DFT results

With r2SCAN-L, we obtain for tetragonal NaLi2MoO4 in P-421m (remark: doubtful: it includes the strain energy of another functional's geometry) an energy relative to the ordered I-42m structure of 392.0 meV per atom.

With HSE12, we obtain for orthorhombic MnFe3PtNi in Pmm2 a computed E_gap of 0.0 eV.

Calculations on orthorhombic NbMnFe in Imma (+1% uniaxial strain along [100]) with r²SCAN yield a volume per atom of 13 Å³ per atom.

With revTPSS, we obtain for anti-CdI2-type Ti2O in P-3m1 (+1% uniaxial strain along [0001], other dimensions held) an electronic DOS in a window of about ±0.2 eV centered on the Fermi energy of 0.364 states/eV per atom and a mean Fermi speed of 3.907 10⁵ m/s.

With PBEsol, we obtain for Sn3GeO8 in Immm (-2.4% biaxial strain in the (001) plane) a median photon energy of the optical transitions of 9.152 eV and a mean in-plane stress (negative in compression) of -15.18 GPa.

With PBEsol, we obtain for hexagonal PbTe in P63/mmc (started as wurtzite) a volume per atom of 41 Å³ per atom. In experiments on PbTe (Fm-3m), the volume is 33.61 Å³/atom (298 K, diffraction).

With PBEsol, we obtain for tetragonal CsRbIrCl4Br2 in I-4m2 a compression modulus of 13 GPa.

With M06-SX, we obtain for tetragonal HfGe2 in I4/mmm an electronic DOS in a window of about ±0.2 eV centered on the Fermi energy of 0.468 states/eV per atom and a mean Fermi speed of 8.243 10⁵ m/s.

Calculations on tetragonal KZn4Bi3 in P4/mmm with HSE06 (remark: doubtful: it includes the strain energy of another functional's geometry) yield an enthalpy of formation of -0.1 eV/atom.

Calculations on rhombohedral In5SbAlN7 in R3m with r²SCAN yield a crystal density of 7.834 g/cc, an average nearest-neighbor distance ⟨dNN⟩ of 2.295 Å, a unit-cell edge length a of 3.263 Å, a lattice constant c of 56.60 Å and an average Sb-site bond length (6 nearest neighbors) of 2.427 Å.

Calculations on rhombohedral Hf5Al2C3 in R-3m with vdW-DF-C09 yield an electronic DOS in a window of about ±0.2 eV centered on the Fermi energy of 0.243 states/eV per atom.

Calculations on trigonal Ga2SeS in P-3m1 with GW (G0W0@PBE) yield a computed lowest direct bandgap of 2.370 eV.

Calculations on monoclinic Ga3Al3Sb2PAs3 in Cm (+3% uniaxial strain along [100], other dimensions held) with HSE06 yield a computed lowest direct bandgap of 1.573 eV, a hole effective mass (harmonic mean over directions) of 0.196 m0, a strain energy of 8.584 meV per atom and a uniaxial stress σ (positive in tension) of 3.845 GPa.

With HSE06, we obtain for NaCl-type CdSe (+1.8% shear strain between [110] and [001]) (remark: doubtful) a computed E_gap of 0.4 eV. As measured, unstrained CdSe (phase not stated) has a band gap of 1.74 eV (bulk material).

With r²SCAN, we obtain for monoclinic ZnHgV2O7 in C2 (C2 order with 33% unlike pairs) (remark: doubtful: two programs disagree under PBEsol) an effective mass of electrons of 1.64 m0.

Calculations on Hf2Nb2WC5 in R-3m with PBEsol yield an electronic DOS in a window of about ±0.4 eV centered on the Fermi energy of 0.276 states/eV per atom and an energy per atom referenced to the R3m-ordered phase with 20% unlike pairs of -24.78 meV per atom.

Calculations on tetragonal Rb2ZnSnTe4 in I-42m with GLLB-SC yield a computed lowest direct bandgap of 1.996 eV.

Calculations on monoclinic Be2Sn2P3As in C2 with vdW-DF2 yield a hole effective mass (harmonic mean over directions) of 0.189 m0, a Hill-averaged shear modulus GH of 44.79 GPa, a VRH Young's modulus of 107.8 GPa, a Voigt-Reuss-Hill Poisson ratio ν_VRH of 0.203 and an aggregate compressional wave velocity VP of 5.499 km s⁻¹.

With r²SCAN, we obtain for Ga4NPAs2 in C2 an enthalpy of formation of -0.3 eV/atom.

Calculations on chalcopyrite MgGeP2 with OFR2 yield a volume per atom of 22 Å³ per atom.

Calculations on hexagonal Pb8SSe7 in P-6m2 with PET-OMat-S (machine-learned potential) yield a Hill-averaged shear modulus GH of 7.03 GPa, a VRH Young's modulus of 19.87 GPa and a Voigt-Reuss-Hill Poisson ratio ν_VRH of 0.412.

With HSE06+D3, we obtain for triclinic Sn6H16O4P2 in P-1 (-0.75% biaxial strain in the (100) plane) a maximum first-shell Sn–neighbour separation r_max of 1.714 Å and an εzz (z normal to the (100) plane) of 0.630 %.

Calculations on triclinic HfTiMo2O10 in P-1 with PBEsol (remark: without LO-TO splitting) yield a top zone-centre optical mode of 964 cm-1.

With HSE06, we obtain for tetragonal MgCu4P2 in P42/mnm (remark: doubtful: it includes the strain energy of another functional's geometry) an enthalpy of formation of -0.3 eV/atom.

With GFN1-xTB (tight binding), we obtain for orthorhombic InB3N3P in Amm2 a volume per atom of 16 Å³ per atom.

Calculations on La6Sn3N2 in I4/mmm with MACE-MPA-0 (machine-learned potential) (remark: without LO-TO splitting) yield a top zone-centre optical mode of 345 cm-1.

With LDA, we obtain for Ca2In in Cmcm (at 3 GPa) a volume per atom of 27 Å³ per atom. As measured, Ca2In (Pnma) at ambient pressure has a volume of 32.53 Å³/atom (diffraction).

With r²SCAN, we obtain for monoclinic BaCa3Sn2Sb4 in C2 a unit-cell edge length a of 8.689 Å, a cell parameter along the b axis of 9.402 Å, a lattice constant c of 8.669 Å, a crystal density of 5.198 g/cc, an average nearest-neighbor distance ⟨dNN⟩ of 3.179 Å and a β (conventional cell) of 117.6 degrees.

Calculations on tetragonal BaMg2AgSi in I4mm with mBEEF (remark: doubtful: it includes the strain energy of another functional's geometry) yield an enthalpy of formation of -0.3 eV/atom.

With PET-OMat-S (machine-learned potential), we obtain for Sc3CoZn2 in P4/mmm an enthalpy of formation of -0.4 eV/atom.

Calculations on orthorhombic In3GaTe4 in Pmmm with PET-OMAD-S (machine-learned potential) yield a volume per atom of 28 Å³ per atom.

Calculations on C12H4I4O2S4 in P-1 (at 1.5 GPa) with r2SCAN+D3(BJ) yield a volume per atom of 15 Å³ per atom. Experiment gives C12H4I4O2S4 (P-1) at ambient pressure a volume of 17.76 Å³/atom (300 K, diffraction).